First-principles data

Task: estimate the BLYP result for brownmillerite-type Sr2Co2O5 (Ima2).
Answer: spin moment of Co 2.42 μB and spin moment of O 0.34 μB
Measurements on Sr2Co2O5 (Ima2) find an ordered moment of 3.12 μB (for Co, give or take 0.13, the larger of two, on the octahedral site, at 10 K, by neutron diffraction, on a powder).

Q: What does DFT (PBEsol) give for ferroelectric SrBi2Nb2O9 (remark: the highest of several in any direction)?
A: The LO phonon at Γ is 870 cm⁻¹.

Task: estimate the r2SCANh result for α-NaVO3.
Answer: volume 14 Å³/atom
When NaVO3 (Cc) is measured, the volume is 13.74 Å³/atom (diffraction).

Task: estimate the B3LYP result for orthorhombic MoO3 (remark: it relaxed far from the starting structure).
Answer: calculated band gap 3.8 eV
As measured, it has a band gap of 3.2 eV (orthorhombic alpha-MoO3).